| compound | space group | system | observed | method | remark | result |
|---|---|---|---|---|---|---|
| half-Heusler TiPtSn | F-43m | -1.5% biaxial strain in the (001) plane | - | HSE06 hybrid DFT | - | calculated band gap 1.35 eV |
| Al₂GaP₂As | P3m1 | -1% uniaxial strain along [11-20] | - | DFT (PBE) | - | energy relative to the unstrained cell 0.854 meV/atom; uniaxial stress, positive in tension -1.226 GPa |
| Bi2AuCuS4 | Pm | +1.5% biaxial strain in the (001) plane | - | MACE-MPA-0 (machine-learned potential) | - | volume 23.7 Å³/atom |
| Sr₂SnRuO₆ | C2/m | - | - | r2SCAN meta-GGA | - | largest spin moment on one atom 1.482 μB |
| ScAl₂B₅As₈ | Cm | - | - | r2SCAN meta-GGA | - | hole mass (harmonic mean over directions) 0.234 m_e |
| SnGe₂N₄ | Imma | - | - | PET-OMAD-S (machine-learned potential) | - | formation energy 0.00 eV/atom |
| In₃GaO₆ | R-3 | R-3 order with 12% unlike pairs | - | r2SCAN meta-GGA | doubtful: it includes the strain energy of another functional's geometry | energy relative to the R3 order 9.046 meV/atom |
| CdZnIn4O8 | F-43m | - | - | r2SCAN meta-GGA | - | formation energy -1.74 eV/atom |
| In₅P₃As₂ | R3m | - | - | GFN1-xTB (tight binding) | - | elastic constant C44 17.04 GPa |
| La₃In | P6₃/mmc | - | La3In (Pm-3m): volume = 32.88 Å³/atom (diffraction) | PET-OMat-S (machine-learned potential) | - | volume 33.0 Å³/atom |
| NaAsF₄ | Cmcm | - | - | DFT-LDA | - | calculated band gap 4.49 eV |
| CoNiGeS₄ | Cm | - | - | MACE-MPA-0 (machine-learned potential) | - | formation energy -0.30 eV/atom |
| Na3Ag2Cl5 | C2/m | - | - | HSE06@PBE | - | calculated smallest direct gap 4.252 eV |
| BaPbSn2O6 | P4/mmm | - | - | SevenNet-0 (machine-learned potential) | - | elastic constant C44 71.77 GPa; Poisson's ratio (Hill average) 0.269; longitudinal speed of sound in a polycrystal 5.617 km/s; transverse speed of sound in a polycrystal 3.156 km/s; elastic Debye temperature 430.1 K |
| Rb₂Ni₆O₇ | Pnnm | - | - | PBE+U | - | lattice constant a 9.869 Å; lattice constant b 9.984 Å; lattice constant c 3.952 Å |
| PtPd2IrSi4 | Pm | - | - | MACE-MPA-0 (machine-learned potential) | without LO-TO splitting | highest zone-center phonon 364 cm-1 |
| hexagonal GaN | - | +3% shear strain between [1-100] and [0001] | unstrained GaN (P63mc): highest zone-centre phonon = 692 cm⁻¹ (300 K, inelastic x-ray scattering) | DFT (PBEsol) | without LO-TO splitting | highest zone-center phonon 677 cm-1 |
| Cd₂Mg₂S₃Te | P3m1 | - | - | PBE+D3(BJ) | - | formation energy -0.94 eV/atom |
| TaGe | F-43m | - | - | r2SCAN meta-GGA | - | volume 24.5 Å³/atom |
| Nb3CoPd2Ge3 | Amm2 | - | - | r2SCAN meta-GGA | - | volume 15.2 Å³/atom |
| FeSi-type RuSi | P2₁3 | -0.75% biaxial strain in the (110) plane | - | MACE-MPA-0 (machine-learned potential) | - | volume 13.0 Å³/atom |
| PdTe₂ | - | atomically thin sheet, -1% biaxial strain in its plane | - | r2SCAN meta-GGA | - | energy relative to the unstrained cell 1.661 meV/atom; mean in-plane stress, positive in tension -0.397 N/m |
| BiSbS3 | - | sheet | - | rSCAN | doubtful | electron affinity 5.27 eV |
| LiRhAl₂ | Fm-3m | - | - | DFT (PBE) | - | density of states within about 0.2 eV of the Fermi level 0.373 states/eV per atom; mean Fermi velocity 8.067 10⁵ m/s; Drude plasma energy (mean over directions) 7.084 eV; resistivity times mean free path, ρλ (mean over directions) 8.479 10⁻¹⁶ Ω m² |